Computed values

Q: What does N12 give for Mo2H (C2/m)?
A: The calculated energy band gap is 0.00 eV.

Task: estimate the HSE06 result for cubic TiNi2Pb (Fm-3m).
Answer: formation energy per atom -0.23 eV per atom

Experiment gives unstrained Fe3Sn (P63/mmc) an ordered moment of 2.2 μB (for Fe, saturation magnetisation).
Task: estimate the HSE06 result for D019 Fe3Sn ((0001) plane strained biaxially by -2.4%).
Answer: near-Fermi-level density of states (DOS, window half-width ≈ 0.2 eV) 0.304 states/eV per atom, degree of spin polarisation around EF -19.64 %, maximum site-projected spin moment 3.036 Bohr magnetons, strain energy Es 6.549 meV/atom and mean biaxial stress (tension positive) -3.867 GPa

Q: What does WC give for cubic TiRu3 (Pm-3m) (constrained to the TiCo3 lattice) (remark: without LO-TO splitting)?
A: The highest phonon wavenumber at q = 0 (without LO–TO splitting) is 389 cm⁻¹.

Task: estimate the GGA-PBEsol result for tetragonal MoTa2NbC4 (P4/mmm).
Answer: formation energy per atom -0.48 eV per atom

Task: estimate the HISS result for tetragonal ScNb2Si (P4/mmm) (constrained to the ScNb2Al lattice).
Answer: softest optical mode frequency at q = 0 (negative if unstable) 154.6 cm⁻¹

As measured, CsPbCO3F (P-6m2) has a volume of 18.35 Å³/atom (293 K, diffraction).
Task: estimate the GGA-PBEsol result for hexagonal CsPbCO3F (P-6m2).
Answer: volume per atom 17.8 Å³/atom

Q: What does r²SCAN+rVV10 give for orthorhombic Nb2CN (Amm2)?
A: The volume per atom is 11.8 Å³/atom.

Task: estimate the LDA result for monoclinic PbGe2Te3 (Cm) ((001) plane strained biaxially by -2%).
Answer: strain energy Es 3.865 meV/atom and mean biaxial stress (tension positive) -1.171 GPa

Task: estimate the BEEF-vdW result for monoclinic Sc6Bi4SeS (C2/m).
Answer: near-Fermi-level density of states (DOS, window half-width ≈ 0.4 eV) 0.508 states/eV per atom and enthalpy of mixing ΔH_mix from the Immm end members Sc3Bi2Se and Sc3Bi2S 0.493 meV/atom

Q: What does GGA-PBEsol give for tetragonal ordered Mg0.25Cd0.75S (I-42m)?
A: The formation energy per atom is -0.84 eV per atom.

Q: What does PET-OMat-S (machine-learned potential) give for rhombohedral NiY2GeO6 (R-3)?
A: The volume per atom is 11.3 Å³/atom.

As measured, unstrained ZnP2 (P41212) has a smallest direct gap of 2.46 eV (optical spectra).
Q: What does LDA give for tetragonal zinc diphosphide ((001) plane strained biaxially by +2%)?
A: The calculated direct band gap is 1.265 eV.

Q: What does HSE12s+SOC give for rhombohedral ordered Sn0.4Si0.6 (R-3m)?
A: The calculated direct band gap is 0.296 eV.

Task: estimate the GGA-PBEsol result for tetragonal HfNbCu (P4/nmm).
Answer: Voigt-Reuss-Hill Poisson ratio ν_VRH 0.329, isotropic aggregate VP 4.527 km/s, transverse sound velocity vt of the polycrystalline aggregate 2.285 km/s and θD from elastic constants 298.4 K

Task: estimate the GGA-PBEsol result for tetragonal PtCu (P4/nmm).
Answer: bulk elastic modulus 222 GPa

Task: estimate the HLE16 result for orthorhombic FrK4Br5 (Immm).
Answer: conduction-band effective mass 0.50 mₑ

Q: What does r²SCAN+D3(BJ) give for cubic SrLa2Se4 (Fd-3m)?
A: The average electronic part of the relative permittivity is 4.828, the isotropically averaged refractive index n(λ → ∞) is 2.197 and the birefringence n∥ − n⊥ relative to the optic axis is 0.000.

Task: estimate the HISS+SOC result for Mo3WO12 (P1) (+1.5% biaxial strain in the (001) plane).
Answer: volume per atom 13.6 Å³/atom

Q: What does GGA-PBEsol give for cubic Mn2RuSn (F-43m) ((111) plane strained biaxially by -1%) (remark: doubtful; without LO-TO splitting)?
A: The highest phonon wavenumber at q = 0 (without LO–TO splitting) is 255 cm⁻¹.

Q: What does EAM (force field) give for MoPt2Ag (P4/mmm)?
A: The elastic modulus C44 is 49.27 GPa, the Voigt-Reuss-Hill Poisson ratio ν_VRH is 0.381, the isotropic aggregate VP is 3.658 km/s, the transverse sound velocity vt of the polycrystalline aggregate is 1.607 km/s and the θD from elastic constants is 215.8 K.

Task: estimate the GGA-PBEsol result for triclinic ZnIn3BiTe4 (P1) (remark: without LO-TO splitting).
Answer: highest phonon wavenumber at q = 0 (without LO–TO splitting) 185 cm⁻¹

Task: estimate the r²SCAN result for cubic BaSrSi (F-43m).
Answer: cell length a 7.838 Å, mass density 3.490 g/cm^3 and mean nearest-neighbor separation 3.394 Å

Task: estimate the TM result for orthorhombic ordered In0.5Ga0.5S (Pmn21).
Answer: directionally averaged hole effective mass (harmonic mean) 0.826 mₑ